Computed values

Calculations on MgSc2HfO6 (P-6m2) with SevenNet-l3i5 (machine-learned potential) yield a C44 of 61.69 GPa and a ν (Hill average) of 0.419. Calculations on GdO2 (C2/m, monoclinic) with PBEsol+SOC yield a net spin moment of 2.3 μB per atom. Calculations on Cu3Ni2Co2 (Imm2, orthorhombic) with HSE06 hybrid DFT yield a theoretical bandgap of 0.0 eV. Calculations on RhCaO6Br (P312, trigonal) (+2.4% equibiaxial strain in (0001), other strain components zero) with DFT (PBEsol) yield a strain energy Es of 13.70 meV atom⁻¹ and a mean in-plane stress σ∥ (positive = tensile) of 7.199 GPa. Calculations on NbW2ZrC4 (C2/m, monoclinic) ((001) plane strained biaxially by +1.6%) with DFT (PBEsol) yield a density of states within about 0.2 eV of the Fermi energy of 0.297 states/eV per atom, a strain energy Es of 11.86 meV atom⁻¹ and a mean in-plane stress σ∥ (positive = tensile) of 10.66 GPa. With DFT (PBEsol), we obtain for ordered Mg0.25Zn0.75Se0.25Te0.75 (Amm2, orthorhombic) (remark: without LO-TO splitting) a highest optical phonon frequency at Γ of 298 cm⁻¹. With r2SCAN meta-GGA, we obtain for ordered TiTa0.5Nb0.5Co2Al2 (Cm, monoclinic) ((001) plane strained biaxially by -1.5%) a volume of 14 Å³/atom. With M06-SX, we obtain for SnZnAsP (I2_12_12_1, orthorhombic) a theoretical bandgap of 1.3 eV. Calculations on ScYCs2Se4 (P-3m1, trigonal) (+3.6% equibiaxial strain in (11-20), other strain components zero) with DD-r2SCANH yield a theoretical bandgap of 2.9 eV. With r2SCAN meta-GGA, we obtain for CrW2ZrC4 (R3m, rhombohedral) a net spin moment of 0.2 μB per atom. Calculations on Cu6Ni5Mn (Immm, orthorhombic) with PBEsol+DMFT yield a largest persistent d-electron local moment in the paramagnet of 3.602 μB and a maximum equal-time d-shell moment of 3.736 μB. Calculations on RbCuCoTe2 (I-4m2) (on the lattice of RbCuMnTe2) with DFT-LDA yield a net spin moment of 0.5 μB per atom. With SevenNet-0 (machine-learned potential), we obtain for ZrW2AlC4 (C2/m) a frequency of the lowest Γ-point optical mode (negative values denote imaginary frequencies) of -114.0 cm⁻¹. With DFT (PBEsol), we obtain for Sn3In5 (P4/mmm, tetragonal) a formation enthalpy of 0.0 eV per atom. With DFT (PBEsol), we obtain for V3Ti3C4 (P3m1, trigonal) a density of states within about 0.2 eV of the Fermi energy of 0.499 states/eV per atom, a near-EF spin polarization of 0.26 % and a largest on-site spin moment of 0.458 μB. Calculations on SmAg2Ge2 (I4/mmm) (-2% biaxial strain in the (001) plane) with DFT (PBEsol) yield a cell length a of 4.198 Å, a length of lattice vector c of 11.02 Å, a density of 8.747 g cm⁻³, an average nearest-neighbour interatomic distance of 2.649 Å, a min. Ag–1NN distance of 2.608 Å and a maximum distance from Ag to its first-shell neighbors of 2.608 Å. When unstrained SmAg2Ge2 (I4/mmm) is measured, a = 4.231, c = 11.055 Å (single crystal, 295 K, single-crystal X-ray diffraction). Calculations on Pt2Cr (Cmcm, orthorhombic) with SevenNet-0 (machine-learned potential) yield a formation enthalpy of -0.2 eV per atom. With MN15-L, we obtain for Ir3Ge (Fm-3m, cubic) a theoretical bandgap of 0.0 eV. With WC, we obtain for NbBaSbO6 (P312, trigonal) (remark: doubtful: it includes the strain energy of another functional's geometry) a formation enthalpy of -2.4 eV per atom. With r2SCAN meta-GGA, we obtain for Cu3Pt4 (R3, rhombohedral) a volume of 14 Å³/atom. Calculations on VBaAs2O8 (C2/m, monoclinic) (15 GPa) with HSE06 hybrid DFT yield a largest on-site spin moment of 0.972 μB. Calculations on PbGe2Si5 (Pmm2) with MS2 (remark: doubtful: it includes the strain energy of another functional's geometry) yield a formation enthalpy of 0.2 eV per atom. Calculations on GaNiTa (Cmcm, orthorhombic) with vdW-DF3-opt1 yield a volume of 14 Å³/atom. With MACE-MPA-0 (machine-learned potential), we obtain for Ni2CuSrF8 (Cmmm, orthorhombic) an isotropic shear modulus μ (Hill approximation) of 26.78 GPa, a VRH Young's modulus of 70.49 GPa, a ν (Hill average) of 0.316, a polycrystalline P-wave velocity of 4.874 km/s, a polycrystalline shear wave velocity of 2.528 km/s and a ΘD (elastic) of 350.5 K. Calculations on NiCr5Te8 (P2/m, monoclinic) with PBEsol+DMFT yield a largest persistent d-electron local moment in the paramagnet of 3.928 μB and a maximum equal-time d-shell moment of 4.074 μB. With MACE-MPA-0 (machine-learned potential), we obtain for CuRu9Fe2 (P4/mmm, tetragonal) a volume of 13 Å³/atom. Calculations on TiVIr6 (P-6m2) (at 20 GPa) with r2SCAN+D3(BJ) yield a density of states within about 0.2 eV of the Fermi energy of 0.475 states/eV per atom. Calculations on M-carbon (C) with r2SCAN meta-GGA yield a cell length a of 9.170 Å, a unit-cell edge length b of 2.518 Å, a length of lattice vector c of 4.138 Å, a density of 3.366 g cm⁻³, an average nearest-neighbour interatomic distance of 1.522 Å and an interaxial angle β in the conventional cell of 97.02 degrees. Experiment gives C (graphite, P63/mmc) a density of 2267 kg/m³. Calculations on C6H5NO2 (P-1, triclinic) (2 GPa) with rVV10 (remark: doubtful: two programs disagree under rVV10) yield a theoretical minimum vertical band gap of 3.018 eV. Calculations on MnCd2O3 (P-3m1, trigonal) with r2SCAN meta-GGA yield a density of 7.311 g cm⁻³, an average nearest-neighbour interatomic distance of 2.289 Å, a cell length a of 3.269 Å, a length of lattice vector c of 8.045 Å and an average of the 6 shortest interatomic distances from the Cd site of 2.360 Å. With r2SCAN50, we obtain for ordered Sr0.5Ca0.5MoO4 (I-4, tetragonal) a theoretical minimum vertical band gap of 8.300 eV and a median energy of optical transitions of 12.82 eV. With r2SCAN meta-GGA, we obtain for PdNa2S2 (Cmc2_1, orthorhombic) a theoretical minimum vertical band gap of 1.667 eV.